Calculated properties

AuPdSn<sub>8</sub>(010) in C222, #21, 5.8 Å thick / DFT-PBEsol / workfunction: 4.17 eV
ferroelectric NNaO<sub>2</sub>(010), 13.7 Å thick / DFT-PBEsol / calculated minimum vertical band gap: 1.966 eV [experiment: bulk NNaO2 (Imm2): optical gap = 3.22 eV (77 K, optical absorption onset)]
Cd3SeTe2 in Imm2, (010) surface, 6.9 Å film / PET-MAD-S 1.6 (machine-learned potential) / surface formation energy: 0.31 J/m²
CN<sub>2</sub>Nb<sub>2</sub>Ta(001) in Immm, #71, 4.7 Å thick / rev-vdW-DF2 (remark: doubtful) / density of electronic states g(E) within roughly 0.2 eV on either side of the Fermi level: 0.477 states/eV per atom